Simulation summary

1. Mg26Ba7P7 in P4/mmm: DFT (PBEsol) V/N 26.2 Å³/atom
2. Bi4Na5 in Immm: r2SCAN+rVV10 V/N 27.7 Å³/atom
3. BiLaTe in P4/nmm: DFT (r2SCAN) V/N 33.0 Å³/atom
4. 1T-SiTe2 in P-3m1: r2SCAN+D4 V/N 28.1 Å³/atom
5. AlPdTh in P-62m: DFT (r2SCAN) V/N 21.4 Å³/atom
6. Ga3Ir2Dy in P6/mmm: DFT (PBEsol) V/N 16.8 Å³/atom
7. ilmenite-type SnZnO3: DFT (r2SCAN) V/N 11.4 Å³/atom
8. TiMg2S4 in Cmm2: hybrid DFT (HSE06) V/N 19.3 Å³/atom
9. GaCaBa2 in Cmcm: DFT (r2SCAN) V/N 43.9 Å³/atom
10. RbAgHgS2 in Cmme: r2SCAN+rVV10 V/N 26.3 Å³/atom
11. Na2BaO3 in P6_3mc: DFT (r2SCAN) V/N 15.6 Å³/atom
12. AcSeI in P4/nmm: vdW-DF-cx V/N 34.8 Å³/atom
13. ZrMgF6 in R-3: DFT (r2SCAN) V/N 15.3 Å³/atom
14. IrCa2H4 in I4/mmm: DFT (PBEsol) V/N 12.7 Å³/atom
15. RbSO2F in Cm: DFT (r2SCAN) V/N 17.9 Å³/atom; vs observed: RbSO2F (P21/m): volume 19.46 Å³/atom (diffraction)
16. LiOH in I4_1/acd: hybrid DFT (HSE06) V/N 7.7 Å³/atom; vs observed: LiOH (P4/nmm): volume 9.08 Å³/atom (diffraction)
17. Dy5S6 in C2/m: DFT (r2SCAN) V/N 22.6 Å³/atom
18. Cs2TeF6 in Fm-3m: r2SCAN+rVV10 V/N 21.2 Å³/atom
19. Al2Pt2NiCa in Cmmm: DFT (r2SCAN) V/N 16.6 Å³/atom
20. SbAsO3 in Pnma, spin-restricted: r2SCAN+rVV10 V/N 17.6 Å³/atom; vs observed: SbAsO3 (P21/c): volume 16.33 Å³/atom (diffraction)
21. MnLiSb in P4/nmm: DFT (r2SCAN) V/N 22.6 Å³/atom
22. SrClF in Pnma: DFT (r2SCAN) V/N 19.5 Å³/atom; vs observed: SrClF (P4/nmm): volume 19.74 Å³/atom (diffraction)
23. Ca2PCl in R-3m: DFT (r2SCAN) V/N 25.4 Å³/atom
24. GaAg3Br4 in Pm-3m: r2SCAN+rVV10 V/N 24.7 Å³/atom